Calculated properties

We ran PBEsol on orthorhombic iron cobalt telluride (FeCoTe₂) in Imm2 ((001) biaxial strain, ε = -1.2%) and found that its atomic volume is 16.9 Å3/atom. We ran LDA on ZnSnO3 in R32 (-3.6% biaxial strain in the (0001) plane, other dimensions held) and found that its m_e* is 0.19 mₑ. When orthorhombic PbSi₃CGe₃ in Pmm2 ((100) biaxial strain, ε = +1%) is calculated with PBEsol, the average DOS within approximately ±0.2 eV of the Fermi level is 0.208 states/eV per atom, the E_strain is 2.067 meV per atom and the average in-plane stress (tensile positive) is 1.661 GPa. When anatase TiO2 in I41/amd (+2.4% biaxial strain in the (001) plane) is calculated with MACE-MPA-0 (machine-learned potential), the atomic volume is 12.0 Å3/atom. In the lab, unstrained TiO2 (I41/amd) shows a volume of 11.36 Å³/atom (diffraction). When HgNiAs in P4/nmm (at 1.5 GPa) is calculated with PBE+SOC (remark: doubtful), the average DOS within approximately ±0.2 eV of the Fermi level is 0.590 states/eV per atom. We ran PBE on orthorhombic titanium niobium molybdenum silicide (Ti₂NbMoSi₄) in Pmm2 (remark: doubtful) and found that its lattice parameter a is 3.232 Å, its b is 7.964 Å and its unit-cell parameter c is 4.689 Å. We ran PBE on NaBiO2 in R-3m (+4.5% biaxial strain in the (10-10) plane) and found that its strain along the (101̄0) plane normal is -2.481 %. We ran revPBE on an isolated sheet of chromic chloride (CrCl₃) and found that its max. atomic spin moment m_s is 2.739 μB. When triclinic ordered Hf₀.₂₅Ti₀.₂₅Zr₀.₅O₂ in P1̄ is calculated with PBEsol, the atomic volume is 12.0 Å3/atom. When trigonal Sc₂Ge₂Se₂S₃ in P3m1 is calculated with rev-vdW-DF2, the calculated lowest direct band-gap energy E_dir is 0.887 eV. We ran GW (G0W0 from PBE) on 3C-carborundum and found that its calculated bandgap is 2.23 eV. In the lab, it shows a band gap of 2.2 eV (3C, bulk). We ran EAM (force field) on orthorhombic gold (Au) in Cmcm (remark: doubtful) and found that its Debye temperature from elastic wave velocities is 162.5 K. As measured, Au (fcc, Fm-3m) has a Debye temperature of 170 K. We ran revPBE on trigonal intermetallic RhCo₂Ag in P3m1 and found that its net spin moment is 0.98 Bohr magnetons per atom. When tetragonal intermetallic FeCo₂Ni in P4/mmm (using the FePt₂Ni cell parameters) is calculated with vdW-DF-C09, the net spin moment is 1.75 Bohr magnetons per atom. We ran r²SCAN on cubic Al₃BN₄ in P4̄3m ((001) biaxial strain, ε = +2.4%) and found that its calculated bandgap is 3.71 eV. When BaNi5Sb3 in Cmcm is calculated with PBE, the net spin moment is 0.00 Bohr magnetons per atom. When cubic ordered Mg₀.₇₅Zn₀.₂₅O in Pm3̄m (under +0.75% shear between [001] and [110]) is calculated with GW (G0W0 from PBEsol), the calculated bandgap is 4.49 eV. When trigonal Zn₃SSeTe in P3m1 is calculated with HSE06, the calculated bandgap is 1.30 eV. When tetragonal SnCO₄ in P4/nbm is calculated with PBE, the formation energy is -0.92 eV per atom. We ran PET-OMat-S (machine-learned potential) on rhombohedral intermetallic SmLa in R3̄m and found that its formation energy is 0.00 eV per atom. When Ti3P2S3 in P-62m is calculated with PET-OMat-S (machine-learned potential), the elastic stiffness coefficient c11 is 218.6 GPa, the elastic stiffness coefficient c12 is 107.8 GPa, the elastic stiffness coefficient c13 is 29.92 GPa, the elastic stiffness coefficient c33 is 125.5 GPa and the elastic stiffness coefficient c44 is -74.39 GPa. We ran PBEsol on orthorhombic zinc vanadium oxide (ZnVO₃) in Cmcm and found that its atomic volume is 13.9 Å3/atom. We ran SCAN on tetragonal intermetallic Mn₂ZnAl in P4/mmm and found that its average DOS within approximately ±0.2 eV of the Fermi level is 0.538 states/eV per atom, its average v_F is 4.168 10⁵ m/s, its spin polarization near E_F is -49.77 % and its max. atomic spin moment m_s is 3.003 μB. When monoclinic ordered CdS₀.₅Se₀.₅ in Cm ((100) biaxial strain, ε = +1%) is calculated with PBE, the calculated bandgap is 0.71 eV. When Li4FeF7 in F-43m is calculated with PBE, the VRH Poisson's ratio is 0.361, the polycrystalline longitudinal sound velocity is 5.647 km s⁻¹, the speed of sound (shear waves, polycrystal) is 2.635 km s⁻¹ and the Debye temperature from elastic wave velocities is 382.2 K. We ran HSE06@PBE on orthorhombic ordered Sn₀.₅Si₀.₅O₂ in Cmmm and found that its calculated lowest direct band-gap energy E_dir is 3.692 eV. When Se in Pmma (+1.5% biaxial strain in the (001) plane) is calculated with PBE+D3(BJ) (remark: doubtful: it relaxed to a cell whose proportions differ from the given one's by over 8%), the average DOS within approximately ±0.2 eV of the Fermi level is 0.472 states/eV per atom, the average v_F is 11.56 10⁵ m/s, the E_strain is 3.218 meV per atom and the average in-plane stress (tensile positive) is 1.331 GPa. We ran PBEsol on tetragonal lead zirconium tin oxide (Pb₂ZrSnO₆) in P4/mmm and found that its formation energy is -2.00 eV per atom. When monoclinic manganese thiophosphate (MnPS₃) in C2/m is calculated with LDA, the calculated lowest direct band-gap energy E_dir is 0.491 eV. As measured, it has a band gap of 3.0 eV. We ran SevenNet-l3i5 (machine-learned potential) on Zr2TiN2O in I4/mmm and found that its formation energy is -1.89 eV per atom. We ran MACE-MPA-0 (machine-learned potential) on tetragonal yttrium cobalt oxide (Y₂CoO₄) in I4/mmm (at 4 gigapascals) and found that its atomic volume is 12.6 Å3/atom. When rhombohedral tantalum niobium vanadium nitride (TaNb₂VN₄) in R3m (at 1.5 gigapascals) is calculated with PBE, the volumetric strain is -0.504 %.